First-principles data

| Compound | Symmetry | Case | experiment | Method | Remark | Result |
|---|---|---|---|---|---|---|
| Mn2HfWO8 | Cmmm | - | - | DFT (PBEsol) | not the ground state | θD^el 474.7 K |
| Ti2CrCo | P4/mmm | (110) face, 10.4 Å film | - | DFT (r2SCAN) | doubtful | E_surf 1.80 J/m^2 |
| Ti3Sb | Pm-3m | - | Ti3Sb (Pm-3n): volume 17.76 Å³/atom (diffraction) | DFT (PBEsol) | - | V/N 17.2 Å^3/atom |
| Ru4FeIr4 | I4/mmm | (101) face, 6.8 Å film | - | DFT (r2SCAN) | doubtful | work function Φ 4.98 eV |
| Ga3Al3N5P | Cm | neutral N vacancy (site 4 of 5), 36-atom cell, from the pure elements | - | DFT (PBEsol) | - | formation energy E_f 4.35 eV |
| Ca2YAu2AgIn3 | Cm | Hf incorporated on the Ca sublattice, 1 in 6 | - | MS-B86bl | doubtful: it includes the strain energy of another functional's geometry | energy of substitution 0.65 eV |
| MgZn3Se3Te | R3m | (11-20) face, 8.2 Å film | - | HISS+SOC | - | computed min. direct gap 3.045 eV |
| Sr4In3AuN4 | I4mm | - | - | rMS-RPBEl | doubtful: it includes the strain energy of another functional's geometry | SrInN–SrAuN mixing energy (P4/nmm endmembers as reference) -22.53 meV atom⁻¹ |
| SrMgAg2Ga2 | P-3m1 | - | - | PET-OMat-S (machine-learned potential) | - | VRH shear modulus G 24.08 GPa; Hill Young's modulus EH 61.62 GPa; elastic modulus C11 97.44 GPa; elastic modulus C12 39.44 GPa; elastic modulus C13 23.60 GPa; elastic modulus C33 64.84 GPa |
| SrCaAg2O4 | P-1 | - | - | DFT (r2SCAN) | - | hole effective mass (harmonic mean over directions) 0.746 m_e; VRH shear modulus G 41.12 GPa; Hill Young's modulus EH 108.3 GPa; SrAgO2–CaAgO2 mixing energy (C2/m endmembers as reference) 4.633 meV atom⁻¹; Poisson's ratio (Voigt–Reuss–Hill average) 0.317; isotropic aggregate VP 5.111 km/s |
| Ni4Cu3Zn | I4/mmm | (100) surface, 4.0 Å film | - | hybrid DFT (HSE06) | - | total magnetic moment per atom 0.41 μB/atom |
| Ba2NiB2O6 | C2/m | - | - | SevenNet-l3i5 (machine-learned potential) | - | VRH shear modulus G 33.73 GPa; Hill Young's modulus EH 87.21 GPa; Poisson's ratio (Voigt–Reuss–Hill average) 0.293; isotropic aggregate VP 4.710 km/s; transverse sound velocity vt of the polycrystalline aggregate 2.550 km/s; θD^el 359.2 K |
| LiN3 | R-3m | (11-20) surface, 6.5 Å film | - | WC | doubtful: it includes the strain energy of another functional's geometry | E_surf 0.26 J/m^2 |
| RbTlBr3 | R-3 | Sn incorporated on the Tl sublattice (site 1 of 2), 1 in 6 | - | BEEF-vdW | doubtful: it includes the strain energy of another functional's geometry | energy of substitution -0.74 eV |
| Cs2MnBr6 | Fm-3m | (111) face, 12.2 Å film | - | BLYP | - | maximum spin magnetic moment on a single atom 3.058 μ_B |
| NbP2 | C2/m | (010) face, 8.1 Å film | - | vdW-DF3-opt2 | doubtful: it includes the strain energy of another functional's geometry | E_surf 2.12 J/m^2 |
| ordered In0.5Ga0.5N | P-4m2 | - | In0.5Ga0.5N (alloy, wurtzite, P63mc): band gap 1.75 eV (film, 295 K, optical absorption) | DD-RSH-CAM | - | computed widest DOS gap near the Fermi level EF 1.463 eV; computed electronic gap between occupied and empty levels 1.463 eV |
| Hf3S2SeTe3 | - | sheet | - | DFT (r2SCAN) | - | electron affinity 4.65 eV |
| CrIr5 | P-62m | (10-10) face, 4.1 Å film | - | hybrid DFT (HSE06) | - | total magnetic moment per atom 0.59 μB/atom |
| CaSc2O4 | I41/amd | Se incorporated on the O sublattice, 1 in 16 | - | hybrid DFT (HSE06) | - | computed widest DOS gap near the Fermi level EF 4.117 eV; computed electronic gap between occupied and empty levels 4.117 eV |
| Sc2BiS | R-3m | - | - | rev-vdW-DF2 | - | D(E) averaged from about 0.2 eV below to about 0.2 eV above EF 0.546 states/eV per atom; Fermi velocity averaged over the Fermi surface 4.220 10⁵ m/s |
| VMoMnFeAl | R3m | (11-20) surface, 8.1 Å film | - | OFR2 | - | D(E) averaged from about 0.2 eV below to about 0.2 eV above EF 0.851 states/eV per atom |
| TaS2H | R3m | - | - | HSE06+D3 | - | V/N 15.1 Å^3/atom |
| Cr5S8 | C2/m | neutral Cr vacancy (site 3 of 3), 26-atom cell | - | hybrid DFT (HSE06) | not the ground state | maximum spin magnetic moment on a single atom 2.844 μ_B |